Calculated properties

BaZnAsF in P4/nmm by PET-MAD-S 1.6 (machine-learned potential) => average lattice thermal conductivity at room temperature 4.026 W/m-K, phonon thermal conductivity perpendicular to the c-axis at room temperature 4.694 W/m-K, c-axis lattice thermal conductivity at room temperature 2.691 W/m-K, mean phonon thermal conductivity κph at room temperature, excluding phonon-isotope scattering 4.050 W/m-K
tetragonal Pt8Co in I4/mmm, +1.5% biaxial strain in the (001) plane, other dimensions held by DFT (PBEsol) => theoretical band gap 0.00 eV
monoclinic TiZrHfS6 in Cm, +2.4% uniaxial strain along [010] by rVV10 => lowest optical phonon frequency at Γ (imaginary shown as negative) -85.34 cm^-1
cubic Pd3Ge in Pm-3m by PET-MAD-S 1.6 (machine-learned potential) => mean atomic volume 14.7 Å³/atom
rhombohedral LaLiNBr in R3m by AM05 => heat of formation -1.50 eV atom⁻¹
rhombohedral AuGeAs in R3m by PBEsol on HSE06 bands+SOC => electron mobility (directional average, 300 K) 1280 cm2/V·s, electron mobility (⊥ c, 300 K) 1037 cm2/V·s, c-axis electron mobility at room temperature 1764 cm2/V·s, directionally averaged hole mobility at room temperature 1070 cm2/V·s, 300 K ab-plane hole mobility μh 1342 cm2/V·s, hole mobility along the c axis at room temperature 525.8 cm2/V·s
monoclinic Al3GaPN2As in Pm by DFT (r2SCAN) => average bond length from N to its 4 closest atoms 1.969 angstrom, average bond length from P to its 4 closest atoms 2.348 angstrom
monoclinic FeAsTe in P21/c by hybrid DFT (HSE06) => lowest optical phonon frequency at Γ (imaginary shown as negative) 107.4 cm^-1
tetragonal RhTi2Si2 in P4/mbm by DFT (PBEsol) => elastic tensor component C33 263.9 GPa, elastic tensor component C44 130.6 GPa, Poisson's ratio (Hill) 0.233, longitudinal sound velocity vl (polycrystalline) 7.604 km/s, transverse wave speed cT in a polycrystalline solid 4.486 km/s, θD from the mean sound velocity 609.5 K
RuAl5 in I4/mcm by SevenNet-l3i5 (machine-learned potential) => incompressibility 105 GPa
trigonal GeSi2 in P-3m1, +3% biaxial strain in the (0001) plane by WC => E_strain 22.39 meV per atom, mean in-plane normal stress in the tension-positive convention 5.442 GPa
monoclinic PtSiO3 in C2/m by r2SCAN+rVV10 => electron effective mass 1.14 mₑ
γ-molybdenum monocarbide by PET-OMAD-S (machine-learned potential) => lowest optical phonon frequency at Γ (imaginary shown as negative) 579.9 cm^-1
monoclinic Y2LuLaO6 in Pm, -1% uniaxial strain along [100] by DFT (r2SCAN) => static dielectric constant 19.8
tetragonal GaHg2CuTe4 in I-4 by hybrid DFT (HSE06) => heat of formation -0.35 eV atom⁻¹
trigonal In3GaAs3Sb in P3m1 by hybrid DFT (HSE06) => heat of formation -0.29 eV atom⁻¹
TiSiC2 in P-4m2 by MACE-MPA-0 (machine-learned potential) => incompressibility 169 GPa
rhombohedral AuFeF6 in R-3 by DFT (PBEsol) => net spin moment 0.38 μ_B/atom
monoclinic Ga3Ca2Si in Cm by DFT (PBEsol) => heat of formation -0.49 eV atom⁻¹
orthorhombic HfLiNO in Pmmn by SevenNet-l3i5+D3(BJ) (machine-learned potential) (remark: doubtful: the cell is unstable against strain in DFT) => incompressibility 132 GPa
orthorhombic SnGaZn4Sr2Ge2 in Amm2 by DFT (PBEsol) => near-Fermi-level density of states (DOS, window half-width ≈ 0.2 eV) 0.202 states/eV per atom
rhombohedral ordered SnSe0.2Te0.8 in R-3m by DFT (PBEsol) => heat of formation -0.32 eV atom⁻¹
tetragonal ZnPt2Ag in I-4m2 by TM => mean atomic volume 15.1 Å³/atom
rhombohedral IrNi3Ta2 in R-3m by hybrid DFT (HSE06) => G_Hill 108.0 GPa, isotropic Young's modulus in the Voigt–Reuss–Hill (VRH) scheme 285.0 GPa, elastic tensor component C11 442.8 GPa, elastic tensor component C12 184.5 GPa, elastic tensor component C13 202.5 GPa, elastic tensor component C33 323.2 GPa
monoclinic Bi2Au2Rb3Cs in Pm by DFT (r2SCAN) => calculated density 6.075 g cm⁻³, ⟨dNN⟩ 3.178 angstrom, cell length a 6.677 angstrom, cell length b 7.234 angstrom, c 7.254 angstrom, angle β between the conventional lattice vectors a and c 110.4 degrees
ZrPt2S2Te4 in P3m1, +1.5% biaxial strain in the (0001) plane by HISS => theoretical band gap 0.00 eV
rhombohedral AuCo3Ca2 in R-3m, -2% biaxial strain in the (10-10) plane by r2SCAN+rVV10 => net spin moment 0.65 μ_B/atom
Si4GeSn3 in Pmm2, at 0.5 GPa by hybrid DFT (HSE06) (remark: without LO-TO splitting) => highest phonon wavenumber at q = 0 (without LO–TO splitting) 446 cm^-1
Na2PdO2 in Cmc21 by DFT (PBEsol) => heat of formation -1.10 eV atom⁻¹
zinc-blende GaN in F-43m by PET-OMAD-S (machine-learned potential) => longitudinal sound velocity vl (polycrystalline) 7.156 km/s, transverse wave speed cT in a polycrystalline solid 4.046 km/s, θD from the mean sound velocity 595.6 K; vs expt.: GaN (P63mc): transverse speed of sound = 4.444 km/s (single crystal, average of measured single-crystal elastic constants); GaN (wurtzite, P63mc): longitudinal speed of sound = 8 km/s, Debye temperature = 600 K
orthorhombic CuRuY in Imma by PET-OMat-S (machine-learned potential) => incompressibility 123 GPa
tetragonal MgZn2Rh4Ti in P4/mmm by PBEsol+DMFT => theoretical band gap 0.00 eV